Simulation summary

We ran PBEsol on trigonal intermetallic Au2CoIn (space group P3m1) (keeping the Au2AgIn lattice) and found that its density of states within about 0.2 eV of the Fermi level is 0.945 states/eV per atom, its mean Fermi velocity is 2.697 10⁵ m/s, its spin polarisation near the Fermi level is -69.14 %, its largest spin moment on one atom is 1.689 μB, its Drude plasma energy (mean over directions) is 5.018 eV and its Drude plasma energy (in the basal plane) is 5.148 eV.

We ran PBE on monoclinic HfTi2VS8 (hafnium titanium vanadium sulfide) (space group P2/m) and found that its net moment is 0.1 μB per atom.

When tetragonal Ca2BiTaO6 (calcium bismuth tantalum oxide) (space group I4/m) (under 2.5 GPa) is calculated with HSE06@PBE, the calculated smallest direct gap is 3.699 eV.

We ran PBEsol on YSc2InN4 (space group I-4m2) (+0.75% biaxial strain in the (001) plane) and found that its energy relative to the unstrained cell is 1.462 meV/atom and its mean in-plane stress, positive in tension is 2.666 GPa.

When orthorhombic ZnSiN2 (space group Pna21) (+1% biaxial strain in the (001) plane) is calculated with r2SCAN, the volume is 10 Å³ per atom.

We ran r2SCAN+rVV10 on trigonal Sn3S5Se (space group P3m1) and found that its volume is 24 Å³ per atom.

We ran PBE+D3(BJ) on beta-In2Se3 (space group R-3m) and found that its volume is 25 Å³ per atom. Measurements on it find a volume of 27.85 Å³/atom (diffraction).

We ran PBEsol on TiSi2O6 (space group C222) (at 6 GPa) and found that its volume is 15 Å³ per atom.

We ran PBE on tetragonal Pb3SnTi2O9 (lead tin titanium oxide) (space group P4/mmm) (remark: doubtful: it includes the strain energy of another functional's geometry) and found that its energy of formation is -1.9 eV per atom.

We ran PBE+D3(BJ) on Ti4S7Te (space group Pm) (+2% biaxial strain in the (001) plane, other dimensions held) (remark: doubtful) and found that its density of states within about 0.4 eV of the Fermi level is 0.468 states/eV per atom.

We ran PET-MAD-S 1.6+D3(BJ) (machine-learned potential) on monoclinic Bi2Sb2Se3Te3 (space group Cm) ((001) biaxial strain, ε = -1.5%) and found that its energy relative to the unstrained cell is 2.031 meV/atom and its mean in-plane stress, positive in tension is -0.722 GPa.

When tetragonal WMoO6 (tungsten molybdenum oxide) (space group P4cc) ((100) biaxial strain, ε = -1.5%) is calculated with PBE, the volume is 14 Å³ per atom.